First-principles data

HSE06 hybrid DFT gives ZrNCl (#166) ((0001) biaxial strain, ε$_{∥}$ = -4.5%, ε$_{⊥}$ = 0) a computed direct band gap of 3.683 eV. In experiments on unstrained ZrNCl (R-3m), the smallest direct gap is 3.4 eV (at an unstated temperature, by optical absorption).